In experiments on Ca2RuO4 (Pbca), the volume is 12.69 Å³/atom (diffraction). MACE-MPA-0 (machine-learned potential) predicts that Ca2RuO4 (space group Cmce) has a mean atomic volume of 12.7 Å^3/atom.
MACE-MPA-0 (machine-learned potential) gives Zn₃InAlSe₆ (space group R3) (remark: without LO-TO splitting) a top zone-centre optical mode of 334 cm⁻¹.